Calculated properties

We ran PET-OMAD-S (machine-learned potential) on BiIn (Pmmn) ((001)-plane biaxial strain: -3%) and found that its volume is 28.1 Å³/atom. As measured, unstrained BiIn (P4/nmm) has a volume of 29.88 Å³/atom (diffraction).
When NiAs-type CrTe (AFM, alternating (0001) planes) is calculated with GGA-PBEsol, the net magnetic moment is 0.00 μB/atom. Measurements on CrTe (P63/mmc) find a saturation moment per atom of 1.25 μB.
We ran PBE+D3(BJ) on PdAs2 (I4/mmm) ((001)-plane biaxial strain: -1.2%) and found that its lowest optical phonon at the zone centre (negative if imaginary) is 23.24 cm⁻¹.
We ran GGA-PBE on CuCo (C2/m) (ordered, space group R-3m) and found that its net magnetic moment is 0.80 μB/atom.
When GaInPAs (R3m) ((0001)-plane biaxial strain: -1%) is calculated with GGA-PBEsol, the lattice constant a is 4.029 Å, the lattice constant c is 20.23 Å, the density is 5.087 g/cm³, the mean distance to the nearest neighbour is 2.461 Å, the shortest distance from In to its first shell of neighbours is 2.541 Å and the longest distance from In to its first shell of neighbours is 2.554 Å.
When GaInBN3 (Cm) is calculated with MACE-MPA-0 (machine-learned potential), the formation energy is -0.18 eV/atom.
When PbHfSr2O6 (Fm-3m) is calculated with DFT-LDA, the calculated smallest direct gap is 2.934 eV.
We ran r2SCAN+rVV10 on cubic BAs and found that its density is 5.232 g/cm³, its mean distance to the nearest neighbour is 2.067 Å, its lattice constant a is 4.775 Å and its mean distance from the As site to its 3 nearest neighbours is 2.067 Å. In experiments on it, the density is 5.22 g/cm³ (zincblende, 300 K) and a = 4.777 Å (cubic, 298 K).
We ran GGA-PBEsol on an isolated sheet of PtHfSe10 (at the lattice parameters of HfZrSe10) and found that its density of states within about 0.2 eV of the Fermi level is 0.659 states/eV per atom.
We ran GGA-PBE on ordered In0.75Ga0.25N (C2/m) ((001)-plane biaxial strain: -1.6%) (remark: doubtful) and found that its hole mass (harmonic mean over directions) is 0.873 m_e.
When GeSi4C5 (I-4m2) (+1.6% biaxial strain in the (001) plane) is calculated with GGA-PBE, the strain normal to the (001) plane is -1.096 %.
When CoNiCuAl3 (Cmcm) is calculated with r2SCAN+rVV10, the volume is 12.1 Å³/atom.
We ran GGA-PBE on CoZrHfP (Pm) and found that its formation energy is -0.95 eV/atom.
When an isolated sheet of WTe2 is calculated with SevenNet-l3i5 (machine-learned potential), the mean in-plane Young's modulus of the sheet is 42.14 N/m.
When CeRu4P12 (Im-3) (at 2 GPa) is calculated with r²SCAN (remark: without LO-TO splitting), the highest zone-center phonon frequency is 430 cm-1.
We ran revPBE+D3(BJ) on BPO4 (I222) (+3% uniaxial strain parallel to [100]) and found that its calculated smallest direct gap is 6.194 eV.